Compound  Symmetry  Case  observed  Theory  Remark  Average volume per atom [Å3/atom]
Cd$_2$SeTe  R3m, No. 160  under biaxial strain of -1% in the (0001) plane  -  Stillinger-Weber (force field)  -  30.3
HfN$_2$Nb  P4/mmm, No. 123  -  -  MACE-MPA-0 (machine-learned potential)  -  11.4
W4MoN5  P-6m2  -  -  MACE-MPA-0 (machine-learned potential)  -  9.9
Co$_3$Fe$_2$Ni$_6$Pt  Pm, No. 6  under biaxial strain of -2% in the (010) plane  -  SevenNet-0 (machine-learned potential)  -  11.2
MgZn5S6  Cm  -  -  PBE  -  20.7
Pd5Al3  Pbam  -1.5% biaxial strain in the (010) plane  -  PBEsol  -  13.9
orthorhombic barium titanate  -  at 9 GPa  BaTiO3 (Amm2) at ambient pressure: volume 12.85 Å³/atom (diffraction)  MS2  doubtful  12.2
MnTiO2Br2  Pmm2  +2% uniaxial strain along [100]  -  LDA  -  17.7
AlAsGa$_2$N$_2$  P3m1, No. 156  +3.6% [11-20] uniaxial strain  -  PBEsol  -  14.4
TaMoN2  P-6  -  -  PBE  -  11.3
MoFe2Al  I4/mmm  -1.5% biaxial strain in the (001) plane  -  r²SCAN  -  12.8
strontium cobalt tungstate  I4/m, No. 87  -  Sr2CoWO6 (P21/c): volume 12.39 Å³/atom (diffraction)  LDA  -  11.7
Ga$_3$P$_4$Sb  R3m, No. 160  -  -  PBE+D3(BJ)  -  22.5
rock-salt CsH  Fm-3m  -  volume 32.40 Å³/atom (diffraction)  PBEsol  -  30.5
Al$_2$InN$_5$Sc$_2$  R-3m, No. 166  under biaxial strain of -2.4% in the (11-20) plane  -  PBE  -  10.2
orthorhombic CaCl2  Pnnm  -  volume 28.09 Å³/atom (diffraction)  r²SCAN  -  28.1
RuS$_4$Ti  Cmmm, No. 65  -  -  PBEsol  -  18.0
AgNiRu$_2$  P4mm, No. 99  -  -  PBE  -  14.1
MnRuPtNi5  Immm  -  -  PET-OMat-S (machine-learned potential)  -  12.2
Al$_4$As$_2$PSb  P3m1, No. 156  -  -  SevenNet-0 (machine-learned potential)  -  24.3
Mg  Fm-3m  -  Mg (P63/mmc): volume 23.79 Å³/atom (diffraction)  PBEsol  -  22.7
Ge$_9$Si  I-4m2, No. 119  under biaxial strain of +1.2% in the (001) plane  -  r²SCAN  -  22.9
SSeSi  P3m1, No. 156  -  -  PBE+D3(BJ)  -  19.3
silica  P6$_2$22, No. 180  at 4 GPa  SiO2 (P6222) at ambient pressure: volume 13.23 Å³/atom (diffraction)  PBE+D3(BJ)  -  13.5